DFT results

Q: What does r2SCAN+D3(BJ) give for NbSn2Se2S4 in C2/m (+1.5% biaxial strain in the (001) plane, other dimensions held)?
A: The N(E) within ~0.2 eV of E<sub>F</sub> is 0.246 states/eV per atom, the energy relative to the unstrained structure is 3.289 meV/atom and the ⟨σ<sub>∥</sub>⟩ (tension positive) is 1.408 GPa.

Task: estimate the r²SCAN result for V<sub>9</sub>O<sub>17</sub> in P-1 (+0.75% biaxial strain in the (001) plane).
Answer: cell parameter a 5.447 Å, b lattice parameter 7.046 Å, c-axis length 14.43 Å, density 4.678 g/cm3 and (001) out-of-plane strain -0.538 %
Experimentally, V9O17 (P-1) has a = 5.422, b = 7.014, c = 14.525 Å (single crystal, single-crystal X-ray diffraction, on the paper's own axes).

Q: What does r²SCAN give for CaSn<sub>2</sub>O<sub>5</sub> in C2/c?
A: The V/N is 14 A^3/atom.

Task: estimate the r²SCAN result for Ga<sub>2</sub>TeSe<sub>4</sub> in I4/m (-1% uniaxial strain along [001]).
Answer: CBM effective mass 0.27 mₑ

Task: estimate the GGA-PBEsol result for Ni<sub>3</sub>In in I4/mmm.
Answer: lowest ω<sub>opt</sub>(Γ) (< 0 if imaginary) 150.6 cm⁻¹

Q: What does SCAN give for Rb<sub>2</sub>SeBr<sub>6</sub> in Fm-3m (on the lattice of Rb2SeCl6)?
A: The theoretical smallest valence-to-conduction band gap at the same k-point is 2.072 eV.

Task: estimate the GGA-PBEsol result for Ba3Co in Cmmm (remark: without LO-TO splitting).
Answer: highest optical phonon frequency at Γ 96 cm⁻¹

Task: estimate the r²SCAN result for RuPt<sub>4</sub>NiGe<sub>4</sub> in Amm2.
Answer: cell parameter a 7.411 Å, b lattice parameter 3.390 Å, c-axis length 12.29 Å, density 13.24 g/cm3 and average nearest-neighbor distance ⟨d<sub>NN</sub>⟩ 2.504 Å

Task: estimate the SCAN result for Mg<sub>3</sub>La<sub>3</sub>Pt<sub>2</sub>Pd in P-62m (-0.5% biaxial strain in the (0001) plane).
Answer: N(E) within ~0.2 eV of E<sub>F</sub> 0.732 states/eV per atom

Q: What does optB86b-vdW give for PuRu<sub>2</sub>Si<sub>2</sub> in Fmmm (+1.2% biaxial strain in the (001) plane) (remark: not the ground state)?
A: The theoretical band-gap energy is 0.0 eV.

Q: What does MACE-MPA-0 (machine-learned potential) give for MgCu<sub>5</sub> in P-62m?
A: The C<sub>44</sub> is 35.44 GPa, the VRH Poisson's ratio is 0.336, the v<sub>L</sub> (polycrystal) is 4.466 km/s, the aggregate shear-wave velocity V<sub>S</sub> is 2.219 km/s and the θ<sub>D</sub> from elastic constants is 315.3 K.

Q: What does SOGGA11 give for Cs<sub>2</sub>NaTiCl<sub>6</sub> in Fm-3m (at 6 GPa) (remark: doubtful: the average over energy may be far from the value at the Fermi level itself, and can even change the other way)?
A: The N(E) within ~0.2 eV of E<sub>F</sub> is 0.800 states/eV per atom.

Task: estimate the r²SCAN result for Au<sub>3</sub>Sn in Fm-3m (remark: without LO-TO splitting).
Answer: highest optical phonon frequency at Γ 96 cm⁻¹

Task: estimate the rev-vdW-DF2 result for SeO<sub>2</sub> in P4<sub>2</sub>/mbc (at 4.5 GPa).
Answer: optical transition energy (median) 6.280 eV

Q: What does DFT-LDA give for HfWN in P4/nmm?
A: The formation energy is -1.4 eV atom⁻¹.

Task: estimate the GGA-PBEsol result for FePtPd2 in P3m1.
Answer: magnetic moment 0.9 Bohr magnetons per atom

Q: What does PBEsol+DMFT give for CoPdB2 in P21/c (+2% uniaxial strain along [010])?
A: The max. long-lived d moment (PM state) is 0.212 μ_B, the largest instantaneous d-shell magnetic moment is 1.439 μ_B and the quasiparticle mass enhancement 1/Z is 1.296.

Task: estimate the HSE03+SOC result for Pb7S5Se2 in C2/m (+3% biaxial strain in the (001) plane, other dimensions held).
Answer: theoretical smallest valence-to-conduction band gap at the same k-point 0.390 eV

Q: What does MACE-MPA-0 (machine-learned potential) give for Ga4Al3As7 in R3?
A: The V/N is 24 A^3/atom.

Task: estimate the GGA-PBEsol result for MgFe<sub>3</sub>O<sub>4</sub> in Pm-3m (spins up-up-down).
Answer: magnetic moment 0.5 Bohr magnetons per atom

Q: What does PBEsol+SOC give for Ti<sub>2</sub>CrGa<sub>2</sub> in P4/mbm?
A: The N(E) within ~0.2 eV of E<sub>F</sub> is 0.915 states/eV per atom, the largest atomic spin magnetic moment is 2.166 μ_B and the maximum absolute site-resolved orbital moment m<sub>orb</sub> is 0.017 μ_B.

Q: What does OFR2 give for Pt<sub>3</sub>NiGe<sub>4</sub> in Pm (remark: doubtful: it includes the strain energy of another functional's geometry)?
A: The formation energy is -0.4 eV atom⁻¹.

Q: What does r²SCAN give for Cu<sub>4</sub>Ag<sub>3</sub>Sn<sub>3</sub> in P3m1 (remark: doubtful)?
A: The N(E) within ~0.2 eV of E<sub>F</sub> is 0.350 states/eV per atom.

Task: estimate the HSE result for PbSnZnTe<sub>3</sub> in Imm2 (remark: doubtful: it includes the strain energy of another functional's geometry).
Answer: formation energy -0.3 eV atom⁻¹

Task: estimate the r²SCAN result for TiRu<sub>5</sub>Al<sub>4</sub> in P4/mmm (at 5 GPa).
Answer: N(E) within ~0.2 eV of E<sub>F</sub> 0.696 states/eV per atom

Q: What does r²SCAN give for Ga4NAs2P in R3m?
A: The N(E) within ~0.2 eV of E<sub>F</sub> is 0.053 states/eV per atom.

Q: What does HSE give for AuHg<sub>4</sub> in I4/m (remark: without LO-TO splitting)?
A: The highest optical phonon frequency at Γ is 102 cm⁻¹.

Task: estimate the r²SCAN result for LaLuCl<sub>2</sub>Br<sub>4</sub> in C2.
Answer: reciprocal of the direction-averaged inverse hole effective mass 1.871 mₑ

Task: estimate the r²SCAN result for Mo<sub>2</sub>As<sub>3</sub> in C2/m.
Answer: V/N 17 A^3/atom

Task: estimate the PET-OMat-S (machine-learned potential) result for Fe<sub>3</sub>Ni<sub>4</sub>Si in I4/mmm.
Answer: G<sub>H</sub> 72.48 GPa, E<sub>Hill</sub> 191.9 GPa, C<sub>11</sub> 218.4 GPa, C<sub>12</sub> 154.6 GPa, C<sub>13</sub> 155.5 GPa and C<sub>33</sub> 274.3 GPa

Q: What does MACE-MPA-0 (machine-learned potential) give for Nb3Ru4In in R-3m (+1.5% biaxial strain in the (0001) plane)?
A: The V/N is 16 A^3/atom.

Q: What does PET-MAD-S 1.6+D3(BJ) (machine-learned potential) give for C<sub>18</sub>H<sub>24</sub>N<sub>2</sub>O<sub>4</sub> in P-1?
A: The V/N is 9 A^3/atom.
Experiment gives it a volume of 9.02 Å³/atom (93 K, diffraction).